{"compound": "NaCrSe2", "space_group": "R-3m", "system": "+3% biaxial strain in the (0001) plane, other dimensions held", "measured": "unstrained NaCrSe2 (R-3m): ordered moment = 2.36 μB (for Cr, powder neutron diffraction)", "method": "LDA", "largest local magnetic moment (spin contribution) [μB]": 2.930, "ΔE vs. the undeformed cell [meV atom⁻¹]": 15.55, "avg. in-plane stress (+ = tension) [GPa]": 4.100}
{"compound": "V3MnLi2O8", "space_group": "R3m", "system": "at 2 GPa, started as R3", "method": "AM05+U", "largest local magnetic moment (spin contribution) [μB]": 4.486}
{"compound": "Ga2FeMnF10", "space_group": "C2/m", "system": "+3% biaxial strain in the (001) plane", "method": "PBE", "largest local magnetic moment (spin contribution) [μB]": 4.061, "avg. in-plane stress (+ = tension) [GPa]": 3.387}
{"compound": "Ti2ZrNbO8", "space_group": "Imm2", "method": "PBEsol", "largest local magnetic moment (spin contribution) [μB]": 0.266}
{"compound": "NiFe7N2", "space_group": "P4/mmm", "method": "HSE06", "largest local magnetic moment (spin contribution) [μB]": 3.195}
{"compound": "FeSr2O3F", "space_group": "P4/nmm", "method": "r2SCAN", "largest local magnetic moment (spin contribution) [μB]": 3.910}
{"compound": "Al2FeLa3O9", "space_group": "P4/mmm", "system": "at 4 GPa", "method": "r2SCAN", "remark": "doubtful: the k-mesh, or the interpolation on it, may be too coarse", "largest local magnetic moment (spin contribution) [μB]": 2.331}
{"compound": "Hf2ZrMoO8", "space_group": "Amm2", "method": "LDA", "largest local magnetic moment (spin contribution) [μB]": 1.612}
{"compound": "Mn2Sb2Te5", "space_group": "P-3m1", "system": "+4.5% shear strain between [1-100] and [0001]", "method": "HSEsol", "largest local magnetic moment (spin contribution) [μB]": 4.482}
{"compound": "CeNO4", "space_group": "Cmcm", "method": "PBE", "largest local magnetic moment (spin contribution) [μB]": 0.547}
{"compound": "RuTaO4", "space_group": "P21/c", "method": "LDA", "largest local magnetic moment (spin contribution) [μB]": 0.000}
{"compound": "Co2WMoO8", "space_group": "P2", "system": "-3.6% uniaxial strain along [100]", "method": "PBE", "largest local magnetic moment (spin contribution) [μB]": 2.539, "ΔE vs. the undeformed cell [meV atom⁻¹]": 6.974, "uniaxial stress (tension positive) [GPa]": -5.364}
{"compound": "Fe4YBa2O8", "space_group": "Cmmm", "method": "r2SCAN", "largest local magnetic moment (spin contribution) [μB]": 3.880}
{"compound": "Fe2O3 (iron sesquioxide)", "space_group": "R-3c", "measured": "Fe2O3 (α, corundum, R-3c): ordered moment = 5 μB (for Fe, approximate, neutron diffraction)", "method": "LDA", "remark": "not the ground state", "largest local magnetic moment (spin contribution) [μB]": 0.466}
{"compound": "cubic potassium hexafluoromanganate", "method": "PBEsol", "largest local magnetic moment (spin contribution) [μB]": 2.700}
{"compound": "LaFe4Ni5In2", "space_group": "P4/mbm", "method": "PBE", "largest local magnetic moment (spin contribution) [μB]": 2.470}
{"compound": "NaMnO2 (sodium manganese dioxide)", "space_group": "P-1", "measured": "ordered moment = 2.92 μB (for Mn, neutron powder diffraction)", "method": "PBE+U", "largest local magnetic moment (spin contribution) [μB]": 3.570}
{"compound": "Hf2NiLiF11", "space_group": "C2/m", "method": "r2SCAN", "largest local magnetic moment (spin contribution) [μB]": 1.790}
{"compound": "NiCuKF5", "space_group": "Imma", "method": "r2SCAN", "largest local magnetic moment (spin contribution) [μB]": 1.730}
{"compound": "Mn2SbCl", "space_group": "P4mm", "method": "rev-vdW-DF2", "largest local magnetic moment (spin contribution) [μB]": 3.432}
{"compound": "Bi2MnSe2Te2", "space_group": "R3m", "method": "rev-vdW-DF2", "largest local magnetic moment (spin contribution) [μB]": 4.200}
{"compound": "Hf6Mn16Si7", "space_group": "Fm-3m", "method": "PBE", "largest local magnetic moment (spin contribution) [μB]": 1.790}
{"compound": "RbZnCrF6", "space_group": "Imma", "method": "PBE+U", "largest local magnetic moment (spin contribution) [μB]": 2.910}
{"compound": "V12Co8In3C6", "space_group": "Fm-3m", "method": "PBE", "largest local magnetic moment (spin contribution) [μB]": 0.000}